DFT results

| formula | symmetry | case | functional | remark | result | experiment |
|---|---|---|---|---|---|---|
| CeYAl4 | F-43m | - | DFT-LDA | - | volume per atom 19.6 Å³ per atom | - |
| In2GaTe2Se | P3m1, trigonal | -1.5% biaxial strain in the (0001) plane | DFT-LDA | - | near-Fermi-level density of states (DOS, window half-width ≈ 0.2 eV) 0.397 states/eV per atom | - |
| In3GaSe2S2 | P3m1, trigonal | +1.5% biaxial strain in the (0001) plane | PBE+D3(BJ) | - | lattice constant a 3.945 Å; lattice parameter c 16.13 Å; ρ 4.861 g/cm^3; average nearest-neighbour interatomic distance 2.567 Å; minimum distance from Se to its nearest neighbors 2.533 Å; distance from Se to its farthest first-shell neighbor 2.642 Å | - |
| cesium peroxide | F-43m, cubic | at 1 GPa | PBE+D3(BJ) | doubtful: it includes the strain energy of another functional's geometry | relative enthalpy ΔH vs. the Immm polymorph 718.4 meV per atom | - |
| CoWP | Pnma, orthorhombic | -2.4% biaxial strain in the (001) plane | DFT (PBE) | - | calculated energy band gap 0.00 eV | - |
| Ruddlesden-Popper strontium orthotitanate | - | - | rigid-ion Morse (force field) | - | lowest zone-center optical phonon frequency (negative if imaginary) 108.3 cm⁻¹ | - |
| beta-GaSe | P63/mmc | - | PBE+D3(BJ) | - | lattice constant a 3.777 Å; lattice parameter c 15.97 Å; ρ 5.007 g/cm^3; average nearest-neighbour interatomic distance 2.467 Å | a = 3.749, c = 15.907 Å, density 5.03 g/cm³ (hexagonal) |
| Pb2AlSbO6 | P4/mmm, tetragonal | - | AM05 | - | volume per atom 12.1 Å³ per atom | - |
| InSbTe3 | Immm, orthorhombic | at 2 GPa | DFT (PBE) | doubtful | near-Fermi-level density of states (DOS, window half-width ≈ 0.2 eV) 0.377 states/eV per atom | - |
| Ta2Nb3N5 | P-6m2 | - | DFT (PBEsol) | - | ΔHf -1.37 eV atom⁻¹ | - |
| Ti2PtNiSn2 | R3m, rhombohedral | on the lattice of Zr2PtNiSn2 | GW (G₀W₀@PBEsol) | - | calculated direct band gap 1.170 eV | - |
| NaAg | Fd-3m, cubic | - | DFT-LDA | - | near-Fermi-level density of states (DOS, window half-width ≈ 0.2 eV) 0.275 states/eV per atom; average Fermi velocity 9.629 10⁵ m/s | - |
| WZ indium phosphide | - | - | r2SCAN+D3(BJ) | - | B0 71 GPa | InP (F-43m): bulk modulus 71 GPa (from measured elastic constants) |
| zinc oxide | P42/mmc, tetragonal | - | DFT (r2SCAN) | doubtful | near-Fermi-level density of states (DOS, window half-width ≈ 0.2 eV) 0.018 states/eV per atom | - |
| Mg2TiGeO6 | R3, rhombohedral | - | rigid-ion Morse (force field) | without LO-TO splitting | top zone-centre optical mode 831 cm⁻¹ | - |
| ordered HgSe0.4Te0.6 | R3m, rhombohedral | - | Stillinger-Weber (force field) | - | C44 14.20 GPa; ν_VRH 0.345; longitudinal sound velocity vl (polycrystalline) 2.856 km s⁻¹; vt (polycrystal) 1.388 km s⁻¹; Debye temperature derived from elastic moduli 147.2 K | - |